{"formula": "tetragonal GeS2", "sg": "I-42d, tetragonal", "xc": "rSCAN", "average volume per atom [Å³ per atom]": 24, "observed": "volume 22.88 Å³/atom (diffraction)"}
{"formula": "cubic ZnTe", "xc": "optB86b-vdW", "average volume per atom [Å³ per atom]": 29, "observed": "volume 28.08 Å³/atom (diffraction)"}
{"formula": "zincblende PbS", "xc": "r2SCAN+SOC", "average volume per atom [Å³ per atom]": 36, "observed": "PbS (Fm-3m): volume 25.98 Å³/atom (200 K, diffraction)"}
{"formula": "rocksalt ScSe", "sg": "Fm-3m, cubic", "xc": "vdW-DF-C09", "average volume per atom [Å³ per atom]": 20, "observed": "volume 20.09 Å³/atom (diffraction)"}
{"formula": "MgO", "sg": "Fm-3m", "xc": "GGA-PBEsol", "average volume per atom [Å³ per atom]": 9, "observed": "volume 9.44 Å³/atom (diffraction)"}
{"formula": "WC-type HfS", "xc": "GGA-PBEsol", "average volume per atom [Å³ per atom]": 17}
{"formula": "B2 RuGa", "case": "at 4.5 GPa", "xc": "PET-MAD-S 1.6 (machine-learned potential)", "average volume per atom [Å³ per atom]": 13, "observed": "RuGa (Pm-3m) at ambient pressure: volume 13.64 Å³/atom (diffraction)"}
{"formula": "Ga1 N4 Sc2 Y1", "sg": "Cmmm, orthorhombic", "xc": "r²SCAN", "average volume per atom [Å³ per atom]": 12}
{"formula": "rhombohedral KNbO3", "sg": "R3m", "xc": "GGA-PBE", "average volume per atom [Å³ per atom]": 13, "observed": "KNbO3 (P4mm): volume 12.98 Å³/atom (diffraction)"}
{"formula": "cubic BaSnO3", "sg": "Pm-3m", "case": "at 20 GPa", "xc": "rigid-ion Morse (force field)", "average volume per atom [Å³ per atom]": 13, "observed": "BaSnO3 (Pm-3m) at ambient pressure: volume 13.87 Å³/atom (diffraction)"}
{"formula": "stishovite (SiO2)", "sg": "P42/mnm, tetragonal", "xc": "rigid-ion Morse (force field)", "average volume per atom [Å³ per atom]": 8, "observed": "volume 7.75 Å³/atom (diffraction)"}
{"formula": "ordered InP0.5As0.5", "sg": "P-4m2, tetragonal", "xc": "GGA-PBE", "average volume per atom [Å³ per atom]": 28}
{"formula": "CuInS2", "sg": "R-3m", "xc": "PET-OMAD-S (machine-learned potential)", "average volume per atom [Å³ per atom]": 22, "observed": "CuInS2 (I-42d): volume 21.20 Å³/atom (diffraction)"}
{"formula": "C3 Ti2 Zr1", "sg": "I4/mmm, tetragonal", "xc": "PET-OMAD-S (machine-learned potential)", "average volume per atom [Å³ per atom]": 11}
{"formula": "B1 In1 N2", "sg": "P-4m2, tetragonal", "xc": "r²SCAN", "average volume per atom [Å³ per atom]": 10}
{"formula": "Ag1 Al1 Ti1", "sg": "I4mm, tetragonal", "xc": "r²SCAN", "average volume per atom [Å³ per atom]": 16}